Crystal, Symmetry, Functional, Remark, Result, expt.
tetragonal Ge1 In2 N4 Zn1, "I-42m, #121", GW (G0W0 from r2SCAN), -, calculated least direct gap 1.52 eV; quasiparticle weight at valence top 0.75; quasiparticle weight at conduction bottom 0.79; calculated band gap with spin-orbit coupling 1.52 eV; calculated least direct gap with spin-orbit coupling 1.52 eV, -
monoclinic wolframite-type copper tungstate, -, HSE06, -, calculated least direct gap 3.42 eV; calculated band gap with spin-orbit coupling 3.36 eV, "CuWO4 (triclinic, wolframite-related, P-1): band gap = 2.3 eV (300 K, optical absorption)"
orthorhombic Ho1 K2 O8 P1 W1, "Ibca, #73", HSE06, 4f levels left out, calculated least direct gap 6.20 eV; calculated band gap with spin-orbit coupling 6.16 eV; calculated least direct gap with spin-orbit coupling 6.16 eV, -
trigonal Br3 Rb1 V1, "P-3c1, #165", HSE06, -, calculated least direct gap 4.18 eV, -
MgIn2Te4, I-42m, HSE06, -, calculated least direct gap 1.52 eV; calculated band gap with spin-orbit coupling 1.23 eV; calculated least direct gap with spin-orbit coupling 1.23 eV, -
monoclinic Bi1 F1 Mg1 O2, "P21/m, #11", HSE06, -, calculated least direct gap 4.97 eV; calculated band gap with spin-orbit coupling 4.61 eV; calculated least direct gap with spin-orbit coupling 4.70 eV, -
trigonal Br6 Fe1 Ir1, "P-31c, #163", r2SCAN+U+rVV10, -, calculated least direct gap 1.22 eV; calculated band gap with spin-orbit coupling 1.04 eV, -
rhombohedral Dy3 Rb3 S8 U1, "R-3m, #166", r2SCAN+rVV10, 4f levels left out, calculated least direct gap 0.89 eV, -
monoclinic Ag2 Cr2 S6 V1, "C2/m, #12", HSE06, -, calculated least direct gap 1.35 eV, -
monoclinic H1 K1 O7 Se2 V1, "P21/m, #11", HSE06, -, calculated least direct gap 3.77 eV, -
monoclinic F4 Pd1 Tl1, "C2/c, #15", r2SCAN, -, calculated least direct gap 0.89 eV; calculated band gap with spin-orbit coupling 0.87 eV, -
monoclinic Ce4 N2 Se1 Te2, "C2/m, #12", HSE06, -, calculated least direct gap 0.72 eV, -
monoclinic Bi1 O3 Y3, "C2/m, #12", HSE06, -, calculated least direct gap 1.23 eV; calculated band gap with spin-orbit coupling 0.70 eV; calculated least direct gap with spin-orbit coupling 1.14 eV, -
W3Te2Se2S2, P3m1, HSE06, -, calculated least direct gap 0.29 eV; calculated band gap with spin-orbit coupling 0.00 eV, -
triclinic Cd1 Cr1 O3, "P-1, #2", r2SCAN+U, -, calculated least direct gap 0.54 eV, -
rhombohedral Ac1 F6 Ga1, "R-3m, #166", HSE06, -, calculated least direct gap 8.61 eV; calculated band gap with spin-orbit coupling 8.61 eV; calculated least direct gap with spin-orbit coupling 8.61 eV, -
orthorhombic Ce1 S4 Sr2, "Pbam, #55", HSE06, -, calculated least direct gap 2.39 eV; calculated band gap with spin-orbit coupling 2.22 eV; calculated least direct gap with spin-orbit coupling 2.33 eV, -
NaY3SiS7, P63, HSE06, -, calculated least direct gap 3.34 eV; calculated band gap with spin-orbit coupling 3.13 eV, -
triclinic Co1 Mo1 O6 Sr2, "P-1, #2", GW (G0W0 from r2SCAN), -, calculated least direct gap 1.51 eV; calculated band gap with spin-orbit coupling 1.21 eV; quasiparticle weight at valence top 0.59; quasiparticle weight at conduction bottom 0.67, -
monoclinic Cu3 Mo2 O10, "P21/c, #14", HSE06, -, calculated least direct gap 1.27 eV, -
monoclinic Ce1 Rb3 S6 Y2, "C2/m, #12", HSE06, -, calculated least direct gap 2.95 eV, -
monoclinic Cl8 Cs1 Fe2 Rb1, "C2/m, #12", r2SCAN+U+rVV10, -, calculated least direct gap 2.81 eV, -
rhombohedral Br6 Ca1 Ge1 Tl2, "R3, #146", HSE06, -, calculated least direct gap 3.93 eV; calculated band gap with spin-orbit coupling 3.78 eV; calculated least direct gap with spin-orbit coupling 3.78 eV, -
orthorhombic IrF4 (iridium tetrafluoride), "Fdd2, #43", HSE06, -, calculated least direct gap 1.92 eV, -